First-principles data

ordered GeTe0.75Se0.25 in R3m was studied in LDA, where its energy of formation equals -0.12 eV/atom.
InGeS in P4/nmm (at the lattice parameters of YGeS) was studied in MACE-MPA-0 (machine-learned potential), where its lowest optical phonon at the zone centre (negative if imaginary) equals -47.97 cm⁻¹.
Within GGA-PBEsol, Hg6S5Se in P31m (remark: doubtful: two programs disagree under PBEsol) is found to have a volume of 25.9 Å³/atom.
Within r²SCAN+D3(BJ), Zn4HfSn3O12 in P-1 is found to have a mean electronic relative permittivity of 4.464 and a long-wavelength refractive index (mean over directions) of 2.113.
PbHgBe2Te4 in P3m1 was studied in r²SCAN, where its energy of formation equals -0.25 eV/atom.
Within GGA-PBEsol, LiPd2Sn in Fm-3m is found to have a density of states within about 0.2 eV of the Fermi level of 0.398 states/eV per atom and a mean Fermi velocity of 8.644 10⁵ m/s.
Within r²SCAN, KNa4CuO2Se in P4/mmm (uniaxial strain ε = +1.5% along [001]) is found to have a lattice constant a of 4.609 Å, a lattice constant c of 8.843 Å, a density of 2.702 g/cm³, a mean distance to the nearest neighbour of 2.285 Å, a shortest distance from Cu to its first shell of neighbours of 1.788 Å and a longest distance from Cu to its first shell of neighbours of 1.788 Å.
Pb4GeSn3 in Amm2 (-1.6% biaxial strain in the (010) plane) was studied in HSE06, where its calculated band gap equals 0.00 eV.
CsRbZn2Bi2 in P4mm was studied in GGA-PBEsol, where its energy of formation equals -0.25 eV/atom.
Ta2NbWGe2Si6 in I4mm was studied in HSEsol, where its calculated band gap equals 0.00 eV.
Within GGA-PBEsol, A15 Mo3Sn in Pm-3n is found to have an energy of formation of 0.01 eV/atom.
Ag2HgCl2Br2 in C2 (shear strain of +1.12% between the [001] and [010] directions) was studied in r²SCAN, where its lowest optical phonon at the zone centre (negative if imaginary) equals 14.75 cm⁻¹, its mean electronic relative permittivity equals 3.891 and its long-wavelength refractive index (mean over directions) equals 1.972.
Within MACE-MPA-0 (machine-learned potential), ordered Ge0.75Si0.25 in R3m (biaxial ε∥ = +1%, (0001) plane) is found to have a volume of 22.8 Å³/atom.
In2B3As4Sb in Cm was studied in HSE06, where its volume equals 19.4 Å³/atom.
AgCdSeF in P4/nmm was studied in SevenNet-0 (machine-learned potential), where its lowest optical phonon at the zone centre (negative if imaginary) equals -50.01 cm⁻¹.
Within SevenNet-0 (machine-learned potential), NiCuSn4 in P4/mmm is found to have a volume of 22.0 Å³/atom.
Within MACE-MPA-0+D3(BJ) (machine-learned potential), CsTiO6I in P312 (biaxial ε∥ = -2%, (0001) plane) is found to have an energy relative to the unstrained cell of 8.319 meV/atom and a mean in-plane stress, positive in tension of -3.865 GPa.
Sr2ScSbO6 in I4/m (+0.8% biaxial strain in the (110) plane) was studied in r²SCAN, where its energy relative to the unstrained cell equals 1.772 meV/atom and its mean in-plane stress, positive in tension equals 2.681 GPa.
Cd5SSeTe3 in R3m (+1.6% uniaxial strain along [0001], other dimensions held) was studied in Stillinger-Weber (force field), where its lowest optical phonon at the zone centre (negative if imaginary) equals 33.10 cm⁻¹.
VSe2 in R3m (at 3 GPa) was studied in PBEsol+SOC, where its net moment equals 0.25 μB/atom.
Within M06-2X, ZnPbBr4 in P2/m is found to have a calculated band gap of 5.72 eV.
Cd3Mn3S2Se4 in P-3m1 was studied in PET-OMat-S (machine-learned potential) (remark: not the ground state), where its lowest optical phonon at the zone centre (negative if imaginary) equals 35.90 cm⁻¹.
Within mBEEF, CsAgMgTe2 in I-4m2 (remark: doubtful) is found to have a hole mass (harmonic mean over directions) of 0.582 m_e.
Within HSE06, Mg2ZnO3 in I4/mmm (remark: doubtful: it includes the strain energy of another functional's geometry) is found to have an energy of formation of -2.38 eV/atom.
Within GGA-PBEsol, RbKSe in P4_2/mmc (remark: without LO-TO splitting) is found to have a top optical phonon of 130 cm-1.
Within PBEsol+D3(BJ), KLi2Bi in Pmmn is found to have an energy of formation of -0.51 eV/atom.
ZrTiV2Si2 in P4mm was studied in vdW-DF-cx (remark: doubtful: it includes the strain energy of another functional's geometry), where its energy of formation equals -0.73 eV/atom.
BaO3 in Aea2 was studied in optB88-vdW, where its volume equals 17.1 Å³/atom.
CoAsO4 in C2/m (+2.4% biaxial strain in the (100) plane) was studied in r²SCAN+D3(BJ), where its lattice constant a equals 10.14 Å, its lattice constant b equals 2.892 Å, its lattice constant c equals 4.955 Å, its density equals 5.154 g/cm³, its mean distance to the nearest neighbour equals 1.870 Å and its shortest distance from As to its first shell of neighbours equals 1.825 Å.
Within WC, BaY3Pd in Pm-3m is found to have a density of states within about 0.2 eV of the Fermi level of 1.472 states/eV per atom.
When YB2 (P6/mmm) is measured, the volume is 11.98 Å³/atom (diffraction). YB2 in Cmcm was studied in r²SCAN+SOC, where its volume equals 14.0 Å³/atom.
Within GGA-PBEsol, Ti2V4CN5 in P3m1 is found to have an energy of formation of -1.20 eV/atom.